Computed values

PBE+D3(BJ) run on H4AsF (Cmc21) finished: volume = 25.5 Å³/atom
PET-MAD-S 1.6 (machine-learned potential) run on CsScCl3 (Pm-3m) finished: volume = 27.0 Å³/atom; vs experiment: CsScCl3 (P63/mmc): volume = 28.28 Å³/atom (diffraction)